First-principles data

At the HSE06 level, P substituting for O in tetragonal LaLuCu2O2Se2 [P4mm, No. 99] (1 in 8) shows a calculated widest gap near the Fermi level of 1.083 eV and a calculated gap between filled and empty levels of 0.000 eV.
At the HSE06 level, Tl5HgNb2S8 [C2] (close pair) shows a calculated widest gap near the Fermi level of 1.980 eV and a calculated gap between filled and empty levels of 1.980 eV.
At the PBEsol level, O substituting for Cl in monoclinic RbGeF2Cl [P2_1/m, No. 11] (1 in 6) shows a calculated widest gap near the Fermi level of 2.388 eV and a calculated gap between filled and empty levels of 0.592 eV.
According to r²SCAN, As substituting for Se in a sheet of BeSe (5.56% As) has a calculated widest gap near the Fermi level of 3.218 eV and a calculated gap between filled and empty levels of 0.000 eV.
At the r²SCAN level, orthorhombic RbNaPtAs2 [Cmcm, No. 63] shows a calculated widest gap near the Fermi level of 0.668 eV and a calculated gap between filled and empty levels of 0.668 eV.
Measurements on undoped Cu2SiS3 (Cc) find a band gap of 2.56 eV (powder). At the mTASK level, vanadium substituting for Si in monoclinic Cu2SiS3 (25% V) (remark: doubtful) shows a calculated widest gap near the Fermi level of 0.657 eV.
At the evGW0@r2SCAN level, orthorhombic ordered Cd0.2Zn0.8O [Imm2, No. 44] shows a calculated widest gap near the Fermi level of 1.692 eV and a calculated gap between filled and empty levels of 1.692 eV.
At the HSE06 level, tetragonal AgTaF6 [P4_2/mcm, No. 132] shows a calculated widest gap near the Fermi level of 5.359 eV and a calculated gap between filled and empty levels of 5.359 eV.
At the HSE06+D3(BJ) level, a neutral As interstitial in As2OS2 [P1] (30-atom cell) shows a calculated widest gap near the Fermi level of 1.195 eV and a calculated gap between filled and empty levels of 0.000 eV.
As measured, undoped BaHgSnS4 (Ama2) has a band gap of 2.77 eV (powder). According to PBEsol, a neutral Hg vacancy in BaHgSnS4 [Ama2] (28-atom cell) (remark: doubtful: the moment doesn't fit the electron count, so bands are partly filled on this k-mesh) has a calculated widest gap near the Fermi level of 1.563 eV and a calculated gap between filled and empty levels of 0.000 eV.
According to PBEsol, Cd substituting for Tl in orthorhombic Tl2AlF5 [Cmcm, No. 63] (1 in 8) has a calculated widest gap near the Fermi level of 2.144 eV and a calculated gap between filled and empty levels of 0.595 eV.
Measurements on Ag2CdGeS4 (Pna21) find an optical gap of 2.32 eV (at an unstated temperature, by diffuse reflectance spectroscopy). According to evGW0@r2SCAN, wurtz-stannite Ag2CdGeS4 has a calculated widest gap near the Fermi level of 1.585 eV and a calculated gap between filled and empty levels of 1.585 eV.
At the HISS level, Ge substituting for N in CuPN2 [I-42d] (5% Ge) (remark: doubtful) shows a calculated widest gap near the Fermi level of 1.137 eV.
According to r²SCAN, Bi substituting for Mn in cubic K2MnH6 [Fm-3m, No. 225] (1 in 4) has a calculated widest gap near the Fermi level of 1.341 eV and a calculated gap between filled and empty levels of 0.158 eV.
In the lab, undoped AgAlO2 (orthorhombic β, Pna21) shows a band gap of 2.95 eV. According to optB88-vdW, Ge substituting for Al in AgAlO2 [Pna21] (1 in 8) has a calculated widest gap near the Fermi level of 0.756 eV and a calculated gap between filled and empty levels of 0.000 eV.
At the DD-r2SCANH level, monoclinic ZrGeO4 [C2/c, No. 15] shows a calculated widest gap near the Fermi level of 6.485 eV and a calculated gap between filled and empty levels of 6.485 eV.